Calculated properties

LiMgN [F-43m]
functional: DFT-LDA
bulk modulus: 113 GPa

cubic BAs [F-43m], +2.4% biaxial strain in the (111) plane, other dimensions held
functional: PBE+D2
calculated smallest direct gap: 3.027 eV
experiment: unstrained BAs (zinc blende, F-43m): smallest direct gap = 4.12 eV (300 K, spectroscopic ellipsometry)

gallium antimonide, (110) biaxial strain, ε = -0.75%
functional: PBEsol on HSE06 bands+SOC
electron mobility at 300 K (mean over directions): 8279 cm²/(V s)
electron mobility at 300 K (in the strained plane, on average): 8069 cm²/(V s)
electron mobility at 300 K (normal to the strained plane): 8699 cm²/(V s)
hole mobility at 300 K (mean over directions): 1401 cm²/(V s)
hole mobility at 300 K (in the strained plane, on average): 1713 cm²/(V s)
hole mobility at 300 K (normal to the strained plane): 776.1 cm²/(V s)
experiment: unstrained GaSb (ZnS type, F-43m): hole mobility = 1400 cm²/(V s); unstrained GaSb (zinc blende, F-43m): electron mobility = 0.5 m²/(V s) (298 K)

rock-salt calcium sulfide [Fm-3m], +2.4% [001] uniaxial strain
functional: DFT (PBEsol)
hole mass (harmonic mean over directions): 0.478 m_e
shear modulus (Hill average): 40.43 GPa
Young's modulus (Hill average): 98.17 GPa
energy relative to the unstrained cell: 4.763 meV/atom
uniaxial stress, positive in tension: 2.734 GPa

wurtzite SiGe, (0001) biaxial strain, ε = -2.4%
functional: GLLB-SC
hole mass (harmonic mean over directions): 0.207 m_e

CsCl-type TiRu
functional: DFT (PBEsol)
bulk modulus: 235 GPa

stishovite (silica) [P42/mnm]
functional: DFT (PBEsol)
remark: doubtful
mean lattice thermal conductivity at 300 K: 78.39 W/(m K)
lattice thermal conductivity across the c axis at 300 K: 61.06 W/(m K)
lattice thermal conductivity along the c axis at 300 K: 113.1 W/(m K)
mean lattice thermal conductivity at 300 K with a single isotope of each element: 80.05 W/(m K)
experiment: thermal conductivity = 80 W/(m K) (single crystal, 295 K, time-domain thermoreflectance)

TaZr2NbN4 [P-6m2]
functional: r2SCAN meta-GGA
density of states within about 0.2 eV of the Fermi level: 0.371 states/eV per atom
shear modulus (Hill average): 171.2 GPa
Young's modulus (Hill average): 430.9 GPa
elastic constant C11: 552.8 GPa
elastic constant C12: 178.2 GPa
elastic constant C13: 155.4 GPa

rutile-type iridium oxide, (001) biaxial strain, ε = +0.8%
functional: DFT (PBEsol)
resistivity times mean free path, ρλ (along c): 15.72 10⁻¹⁶ Ω m²
energy relative to the unstrained cell: 1.960 meV/atom
mean in-plane stress, positive in tension: 3.649 GPa

CdCl2-type cadmium bromide, +4.5% [11-20] uniaxial strain
functional: PBE+D3(BJ)
energy relative to the unstrained cell: 5.923 meV/atom
uniaxial stress, positive in tension: 1.468 GPa

AlB2-type yttrium diboride, (10-10) biaxial strain, ε = +1.5%
functional: DFT (PBEsol)
volume: 12.1 Å³/atom
experiment: unstrained YB2 (P6/mmm): volume = 12.12 Å³/atom (diffraction)

B2AsSb [P-4m2], (001) biaxial strain, ε = +2.4%
functional: DFT (PBE)
volume: 16.8 Å³/atom

Zn2SSe [P-4m2], (001) biaxial strain, ε = +3%
functional: PBE+D3(BJ)
energy relative to the unstrained cell: 8.657 meV/atom
mean in-plane stress, positive in tension: 2.212 GPa

TaGaN2 [P3m1]
functional: DFT (PBEsol)
density of states within about 0.2 eV of the Fermi level: 0.428 states/eV per atom
mean Fermi velocity: 3.936 10⁵ m/s
shear modulus (Hill average): 68.79 GPa
Young's modulus (Hill average): 184.9 GPa
elastic constant C11: 308.6 GPa
elastic constant C12: 119.3 GPa

Sc2GaN3 [I4/mmm], -3% uniaxial strain along [001]
functional: MACE-MPA-0 (machine-learned potential)
volume: 11.0 Å³/atom

MgBNi3 [Pm-3m], same cell size and shape as MgCNi3
functional: DFT-LDA
density of states within about 0.2 eV of the Fermi level: 0.708 states/eV per atom
largest spin moment on one atom: 0.000 μB